First-principles data

Ba4NiTaO8 in Cmmm by r2SCAN => mean electron mass 1.03 m_e
FeSi2 in Cmce, +1.5% biaxial strain in the (100) plane by PET-MAD-S 1.6 (machine-learned potential) => energy relative to the unstrained cell 6.376 meV/atom, mean in-plane stress, positive in tension 5.453 GPa
MgAu2SiSe4 in I-42m by PBEsol => volume 25 Å³/atom
PdF2 in Fm-3m by PBEsol => computed band gap 0.0 eV
CuInSn in Fmm2 by PET-OMAD-S (machine-learned potential) => bulk modulus 64 GPa
Mg2Cd3ZnO6 in P2/m by PBEsol => lowest optical phonon at the zone centre (negative if imaginary) -77.44 cm⁻¹
TiCu2 in Cmcm, -0.75% uniaxial strain along [001] by SevenNet-0 (machine-learned potential) => volume 13 Å³/atom
CsCl-type PbSe by PBEsol (remark: doubtful) => density of states within about 0.2 eV of the Fermi level 0.498 states/eV per atom
CH4N2Se in P4/nmm, at a pressure of 0.5 GPa by GLLB-SC => mean electron mass 0.95 m_e
CuGaTe2 in Pm by r²SCAN+D3(BJ) => shortest distance from Ga to its first shell of neighbours 2.627 Å, longest distance from Ga to its first shell of neighbours 2.710 Å
post-aragonite CaCO3 in Pmmn, at a pressure of 6 GPa by r2SCAN => hole mass (harmonic mean over directions) 1.363 m_e
rocksalt ZnTe by r2SCAN => bulk modulus 62 GPa; vs measured: ZnTe (F-43m): bulk modulus = 51 GPa